Simulation summary

| Crystal | Space group | Case | experiment | Theory | Remark | Result |
|---|---|---|---|---|---|---|
| PtTe (platinum telluride) | R3̄m | biaxially strained by +2% in the (0001) plane, cell otherwise fixed | - | PBE+rVV10L | - | electronic density of states near the Fermi level (within about 0.2 eV) 0.477 states/eV per atom; average electron speed at the Fermi level 7.984 10⁵ m/s |
| Ni4GeSi3 | R3 | - | - | PBE | - | electronic density of states near the Fermi level (within about 0.2 eV) 0.337 states/eV per atom |
| Ni2NCl | P3m1 | - | - | RPBE | - | electronic density of states near the Fermi level (within about 0.2 eV) 0.933 states/eV per atom; average electron speed at the Fermi level 2.088 10⁵ m/s |
| L10 NiFe | P4/mmm | started as P4/mmm | NiFe (alloy, Fm-3m): ordered moment = 2.6 μB (for Fe, neutron diffuse scattering) | WC | - | electronic density of states near the Fermi level (within about 0.2 eV) 0.642 states/eV per atom; average electron speed at the Fermi level 4.544 10⁵ m/s; degree of spin polarisation around EF -25.27 %; maximum site-projected spin moment 2.525 μ_B |
| intermetallic MoTa₂ | P3̄m1 | - | - | r²SCAN | - | electronic density of states near the Fermi level (within about 0.2 eV) 0.889 states/eV per atom |
| SnSeTe | P6₃mc | keeping the MoSeTe lattice | - | r²SCAN | - | electronic density of states near the Fermi level (within about 0.2 eV) 0.573 states/eV per atom |
| 1T-TiSe₂ | - | - | - | TPSS | - | electronic density of states near the Fermi level (within about 0.2 eV) 0.297 states/eV per atom; average electron speed at the Fermi level 4.169 10⁵ m/s |
| CuZn₂CdO₄ (copper zinc cadmium oxide) | Pm | - | - | PBEsol | - | electronic density of states near the Fermi level (within about 0.2 eV) 0.423 states/eV per atom; degree of spin polarisation around EF -70.25 %; maximum site-projected spin moment 0.552 μ_B |
| NbMoSSe₃ | P3m1 | (0001) biaxial strain, ε = +1% | - | rSCAN | - | electronic density of states near the Fermi level (within about 0.2 eV) 0.447 states/eV per atom |
| WNbSSe₃ | P3m1 | - | - | LDA | - | electronic density of states near the Fermi level (within about 0.2 eV) 0.488 states/eV per atom |
| intermetallic NiAuSn₈ | C222 | - | - | PBE | - | electronic density of states near the Fermi level (within about 0.2 eV) 0.387 states/eV per atom |
| intermetallic TaCuIrCo | Pmmm | - | - | vdW-DF | doubtful | electronic density of states near the Fermi level (within about 0.2 eV) 0.208 states/eV per atom |
| Ge | - | nanosheet | - | WC | - | electronic density of states near the Fermi level (within about 0.2 eV) 0.192 states/eV per atom |
| Hf₅C₂N₃ | I4/mmm | +2.4% uniaxial deformation along [001], cell otherwise fixed | - | PBEsol | - | electronic density of states near the Fermi level (within about 0.2 eV) 0.242 states/eV per atom; E(ε) − E(0) 11.48 meV per atom; uniaxial tensile stress (negative in compression) 12.68 GPa |
| TiBi₂FeO₆ (titanium bismuth iron oxide) | C2/m | - | - | SCAN | - | electronic density of states near the Fermi level (within about 0.2 eV) 0.346 states/eV per atom; degree of spin polarisation around EF -47.91 % |
| NbSSe | - | nanosheet, uniaxial strain εyy = +1.5%, y in-plane and ⊥ shortest lattice vector | - | GFN1-xTB (tight binding) | - | electronic density of states near the Fermi level (within about 0.2 eV) 1.540 states/eV per atom; E(ε) − E(0) 0.893 meV per atom; 2D uniaxial stress σ (positive in tension) 0.598 N/m |
| intermetallic AlW₆ | Fmmm | - | - | r²SCAN | - | electronic density of states near the Fermi level (within about 0.2 eV) 0.438 states/eV per atom |
| CoSi2 | P-3m1 | at 4 GPa | - | WC | - | electronic density of states near the Fermi level (within about 0.2 eV) 0.532 states/eV per atom; average electron speed at the Fermi level 4.473 10⁵ m/s |
| Cu5FBr4 | I4/mmm | - | - | rVV10 | - | electronic density of states near the Fermi level (within about 0.2 eV) 0.094 states/eV per atom |
| CoPdSi2 | P21 | -3% biaxial strain in the (001) plane | - | revTPSS | - | electronic density of states near the Fermi level (within about 0.2 eV) 0.392 states/eV per atom |
| intermetallic RhCuAl₂ | P4/mmm | - | - | MS2 | - | electronic density of states near the Fermi level (within about 0.2 eV) 0.296 states/eV per atom; average electron speed at the Fermi level 7.294 10⁵ m/s |
| LiInAuSn | F-43m | - | - | PBEsol | - | electronic density of states near the Fermi level (within about 0.2 eV) 0.449 states/eV per atom; elastic modulus C11 66.95 GPa; elastic modulus C12 67.03 GPa; elastic modulus C44 3.84 GPa |
| rock-salt YS | - | at 2 gigapascals | - | PBE | - | electronic density of states near the Fermi level (within about 0.2 eV) 0.449 states/eV per atom; average electron speed at the Fermi level 8.824 10⁵ m/s; Drude plasma energy ħω_p averaged over directions 7.044 eV; orientationally averaged ρλ figure of merit 9.668 10⁻¹⁶ Ω m² |
| W4Ag | Fmmm | -1.2% biaxial strain in the (001) plane | - | PBE | - | electronic density of states near the Fermi level (within about 0.2 eV) 0.537 states/eV per atom; E(ε) − E(0) 7.849 meV per atom; average in-plane stress (tensile positive) -6.362 GPa |
| Ge4Si3C | Pm | - | - | revTPSS | - | electronic density of states near the Fermi level (within about 0.2 eV) 0.162 states/eV per atom |
| FeSi (iron silicide) | P6₃/mmc | initial structure: NiAs type | - | LDA | - | electronic density of states near the Fermi level (within about 0.2 eV) 0.890 states/eV per atom; average electron speed at the Fermi level 3.326 10⁵ m/s; degree of spin polarisation around EF 3.70 %; energy per atom referenced to the P213 structure 182.2 meV per atom |
| Cu3Au-type MnPt₃ | - | - | ordered moment = 3.72 μB (for Mn, Mn site, incompletely ordered alloy, polarized neutron diffraction) | AM05 | - | electronic density of states near the Fermi level (within about 0.2 eV) 0.821 states/eV per atom; average electron speed at the Fermi level 4.041 10⁵ m/s; degree of spin polarisation around EF 30.68 %; maximum site-projected spin moment 3.664 μ_B |
| Pd₆GeSi₂ | P6̄ | at 3 gigapascals | - | PBE | - | electronic density of states near the Fermi level (within about 0.2 eV) 0.240 states/eV per atom |
| CsAlSTe | Pmm2 | - | - | PBE | - | electronic density of states near the Fermi level (within about 0.2 eV) 0.084 states/eV per atom |
| Ba₂PdHgO₄ (barium palladium mercury oxide) | P4/mmm | - | - | PBE | doubtful | electronic density of states near the Fermi level (within about 0.2 eV) 0.251 states/eV per atom |
| PbSnGeTe₄ | - | nanosheet, biaxially strained in plane by -0.8% | - | PW91 | - | electronic density of states near the Fermi level (within about 0.2 eV) 0.525 states/eV per atom |
| B2 PdAl | - | biaxially strained by +1% in the (110) plane, cell otherwise fixed | - | PBE | - | electronic density of states near the Fermi level (within about 0.2 eV) 0.326 states/eV per atom; average electron speed at the Fermi level 10.36 10⁵ m/s; E(ε) − E(0) 3.082 meV per atom; average in-plane stress (tensile positive) 3.355 GPa |